Calculated properties

At the PBEsol level, the (110) surface of Heusler TiCo2Sn (space group Fm-3m) (8.5 Å film) shows a net magnetic moment of 0.17 μB/atom.

According to PBE, a (110)-oriented surface of cubic MoOS (space group F-43m, no. 216) (9.8-Å-thick slab) (remark: doubtful: the cells may differ in a second way, such as a distortion that only some of them made, so their differences needn't come from the stated change) has a net magnetic moment of 0.39 μB/atom.

According to PBE, MnCo3 (space group P4/mmm) has a net magnetic moment of 2.05 μB/atom. In experiments on Co0.75Mn0.25 (alloy, Fm-3m), the saturation moment per atom is 0.5 μB (magnetisation).

According to revPBE, cubic Ni (space group Fm-3m, no. 225) has a net magnetic moment of 0.66 μB/atom. In experiments on it, the saturation moment per atom is 0.616 μB (fcc, ground state, T = 0).

At the PBE level, a (11-20)-oriented surface of rhombohedral FeNi (space group R-3m, no. 166) (4.9-Å-thick slab) shows a net magnetic moment of 1.74 μB/atom.

At the PBE+D3(BJ) level, HfZr2VSe8 (space group C2/m) shows a net magnetic moment of 0.10 μB/atom.

According to PBE, a (110)-oriented surface of cubic PbRuFe2 (space group Fm-3m, no. 225) (8.7-Å-thick slab) has a net magnetic moment of 1.53 μB/atom.

According to PBE, a (110)-oriented surface of B2 FeCo (space group Pm-3m, no. 221) (6.0-Å-thick slab) has a net magnetic moment of 2.26 μB/atom.

At the optB88-vdW level, a (100)-oriented surface of monoclinic Ni4Fe (space group C2/m, no. 12) (10.8-Å-thick slab) shows a net magnetic moment of 1.06 μB/atom.

At the PBE level, Fe5NiC2 (space group C2) shows a net magnetic moment of 1.20 μB/atom.

At the rev-vdW-DF2 level, a free-standing 2D crystal of rhombohedral TiMnSe3 (space group R3m, no. 160) (1 monolayer) (remark: not the ground state) shows a net magnetic moment of 0.95 μB/atom.

According to PBE, a (010)-oriented surface of monoclinic TiCoLi2O4 (space group C2/m, no. 12) (5.9-Å-thick slab) (remark: doubtful) has a net magnetic moment of 0.38 μB/atom.

According to optB88-vdW, orthorhombic PdCo (space group Pmmn, no. 59) has a net magnetic moment of 1.04 μB/atom. In experiments on PdCo (phase not stated), the saturation moment per atom is 1.16 μB.

According to r²SCAN, a (110)-oriented surface of gupeiite (Fe3Si) (5.9-Å-thick slab) has a net magnetic moment of 1.87 μB/atom.

According to WC, tetragonal AlNiPdMn (space group P4mm, no. 99) has a net magnetic moment of 1.07 μB/atom.

According to PBEsol, the (11-20) surface of Ti4CoAlN2 (space group P-6m2) (5.9 Å film) has a net magnetic moment of 0.08 μB/atom.